We ran LDA on ordered AlAs0.8Sb0.2 [R3m, rhombohedral] and found that its harmonic mean of the directional hole effective masses is 0.257 m₀.

When the Pb3HgSeTe3 (010) surface [Amm2, orthorhombic] (12.1 Å thick film) is calculated with GGA-PBE, the surface formation energy is 0.28 J/m2.

When Li2CuAgGa4S8 [Amm2, orthorhombic] is calculated with GGA-PBEsol, the electron effective mass is 0.21 m₀.

When RuCo2NiSi8 [Pmmm] is calculated with r²SCAN, the E_form is -0.38 eV atom⁻¹.

When the orthorhombic perovskite SrHfO3 (100) surface [Pnma, orthorhombic] (11.6 Å thick film) is calculated with GGA-PBEsol, the calculated smallest direct gap is 3.740 eV. As measured, SrHfO3 (Pnma) has a band gap of 6.1 eV (film, spectroscopic ellipsometry).

We ran GGA-PBE on ZrBe [C2/m, monoclinic] (remark: doubtful: the cell and its end members may not have kept one structure) and found that its mixing energy relative to Be and Zr in the P63/mmc structure is 26.81 meV/atom.

We ran HSEsol on a neutral Ge monovacancy (V_Ge) (next to 3 Ge and 1 Si) in Ge2Si [C2/m, monoclinic] (+0.5% biaxial strain in the (001) plane (cubic {311}), 36-atom supercell) (remark: doubtful) and found that its net spin magnetisation per cell is 2 μB.

When the (111) surface of Au3Cu [Pm-3m] (9.2 Å film) is calculated with GGA-PBE (remark: doubtful: it includes the strain energy of another functional's geometry), the surface formation energy is 0.77 J/m2.

We ran SevenNet-0 (machine-learned potential) on the ZrSiC2 (11-20) surface [R3m, rhombohedral] (8.2 Å thick film) and found that its surface formation energy is 1.62 J/m2.

When InAl5N6 [Cm, monoclinic] is calculated with GGA-PBEsol, the mass per unit volume is 4.119 g/cm^3, the average nearest-neighbour interatomic distance is 1.906 angstrom, the lattice parameter along the a axis is 16.59 angstrom, the unit-cell parameter b is 3.169 angstrom, the lattice constant c is 5.119 angstrom and the conventional unit-cell parameter β is 90.25 deg.

We ran PET-MAD-S 1.6 (machine-learned potential) on CsSrCl3 [Cmcm, orthorhombic] and found that its bulk modulus B is 19 GPa.

When a P dopant on an As site (P_As) in ThCr2Si2-type BaRu2As2 [I4/mmm, tetragonal] (1-in-10 replacement) is calculated with GGA-PBEsol, the mean density of states in a window of roughly ±0.4 eV centred on E_F is 0.394 states/eV per atom.

When a (10-10) film of ZnO (slab thickness of about 11 Å) is calculated with WC, the ionization potential (IP) is 5.99 eV.

When the PtNiGe2 (010) surface [Pmc2_1, orthorhombic] (17.9 Å thick film) is calculated with GGA-PBEsol, the electron work function is 4.80 eV.

We ran r²SCAN on the (10-10) surface of InGaAlAs3 [P63mc] (3.5 Å film) and found that its electron affinity χ is 3.43 eV.

We ran GGA-PBEsol on CdZnNCl [R3m] and found that its mean atomic volume is 17.8 Å³ per atom.

When BNbO4 [I4_1/amd, tetragonal] is calculated with PW91, the calculated E_gap is 2.60 eV.

We ran GGA-PBEsol on the Mg2Hg2ZnTe5 (010) surface [Cm, monoclinic] (4.5 Å thick film) and found that its average nearest-neighbour interatomic distance is 2.670 angstrom, its slab thickness between the outermost nuclei is 3.164 angstrom and its shortest interatomic distance is 2.553 angstrom.

We ran r²SCAN on the CoCu (11-20) surface [P-6m2, hexagonal] (6.1 Å thick film) and found that its net magnetic moment μ is 0.93 Bohr magnetons per atom.

When a Hf dopant on a Ta site (Hf_Ta) (3-fold site) in Ta2Nb2C3 [R3m, rhombohedral] (1-in-8 replacement) is calculated with r²SCAN, the mean density of states in a window of roughly ±0.4 eV centred on E_F is 0.330 states/eV per atom.

When the ordered Mg0.5Zn0.5O (010) surface [Cm, monoclinic] (8.1 Å thick film) is calculated with GGA-PBE (remark: doubtful: it includes the strain energy of another functional's geometry), the surface formation energy is 1.24 J/m2.

When the ordered NiGe0.5Si0.5 (100) surface [P2_1, monoclinic] (18.2 Å thick film) is calculated with RPBE, the electron work function is 4.32 eV.

When Pt6TaGeSi [P-6] is calculated with PET-OMAD-S (machine-learned potential) (remark: doubtful: the cell and its end members may not have kept one structure), the Pt6Ge2Si–Pt6Ta2Si mixing energy (P-6 endmembers as reference) is 29.80 meV/atom.

We ran SevenNet-0+D3(BJ) (machine-learned potential) on a Cs dopant on a Rb site (Cs_Rb) in RbZn4As3 [P4/mmm, tetragonal] (1-in-4 replacement) and found that its substitutional energy is -0.01 eV.